DFT results

A 2D form of PbTe (lead monotelluride) was studied in GFN1-xTB (tight binding), where its mean 2D Young's modulus equals 66.76 N/m.
Within PET-OMat-S (machine-learned potential), Ga2NP [P3m1] is found to have an atomic volume of 16.1 Å3/atom.
tetragonal MnPdCo<sub>2</sub> [P4mm] (uniaxial strain ∥ [001]: +1.5%) was studied in GGA-PBE, where its ⟨ε<sub>⊥</sub>⟩ equals -0.731 %.
Within GGA-PBEsol, orthorhombic ZrSi (zirconium monosilicide) [Cmmm] (remark: without LO-TO splitting) is found to have a maximum zone-center phonon frequency (no LO-TO splitting) of 331 cm-1.
monoclinic Sc<sub>2</sub>GaB<sub>3</sub>N<sub>6</sub> [Cm] was studied in GGA-PBEsol, where its crystallographic density D<sub>x</sub> equals 3.798 g/cm3, its mean nearest-neighbour distance equals 1.627 Å, its cell length a equals 14.50 Å, its cell parameter along the b axis equals 2.733 Å, its length of lattice vector c equals 6.213 Å and its conventional unit-cell parameter β equals 101.3 degrees.
rhombohedral ScGaO<sub>3</sub> [R32] was studied in r2SCAN+rVV10 (remark: doubtful), where its hole eff. mass (directional harmonic avg.) equals 1.413 mₑ.
Within PBEsol+D3, tetragonal ordered CuCl<sub>0.2</sub>Br<sub>0.8</sub> [I4/mmm] (remark: without LO-TO splitting) is found to have a maximum zone-center phonon frequency (no LO-TO splitting) of 205 cm-1.
Within r2SCAN meta-GGA, willemite-II trisilicon tetranitride (biaxial ε<sub>∥</sub> = -1%, (001) plane) is found to have an ε<sub>∞</sub> (isotropic average) of 4.377. Experiment gives unstrained Si3N4 (amorphous) an electronic permittivity of 3.8.
4H-carborundum (pressurized to 5 GPa) was studied in GGA-PBE, where its theoretical electronic band gap equals 2.23 eV. When SiC (4H, P63mc) at ambient pressure is measured, the band gap is 3.1 eV (298 K).
Ga7P3Sb4 [R3m] (-1% uniaxial strain along [0001]) was studied in GGA-PBEsol, where its cell length a equals 4.131 Å, its length of lattice vector c equals 70.07 Å, its crystallographic density D<sub>x</sub> equals 5.138 g/cm3, its mean nearest-neighbour distance equals 2.461 Å, its shortest Sb–neighbor distance in the first coordination shell equals 2.571 Å and its maximum distance from Sb to its first-shell neighbors equals 2.637 Å.
monoclinic In<sub>4</sub>Ga<sub>2</sub>P<sub>3</sub>As<sub>3</sub> [Cm] was studied in GGA-PBE, where its heat of formation equals -0.27 eV per atom.
trigonal YIn<sub>2</sub>N<sub>3</sub> [P-3m1] was studied in r2SCAN meta-GGA, where its bulk elastic modulus equals 177 GPa.
Within PBE+D3(BJ), zinc-blende ZnSe [F-43m] is found to have an atomic volume of 22.8 Å3/atom. In the lab, it shows a volume of 22.76 Å³/atom (diffraction).
Within PW91, rhombohedral Li<sub>2</sub>TaAsO<sub>6</sub> [R-3] (remark: doubtful: it includes the strain energy of another functional's geometry) is found to have a heat of formation of -2.08 eV per atom.
Within mBJ, orthorhombic HfSn<sub>3</sub>O<sub>8</sub> [C222] (biaxial ε<sub>∥</sub> = -0.75%, (001) plane) (remark: doubtful) is found to have a hole eff. mass (directional harmonic avg.) of 3.238 mₑ.
trigonal Sn<sub>3</sub>STe<sub>2</sub> [P-3m1] was studied in PBE0 (remark: doubtful: the step to a band edge, which was taken from another method's bands, may not hold here), where its theoretical electronic band gap equals 0.31 eV.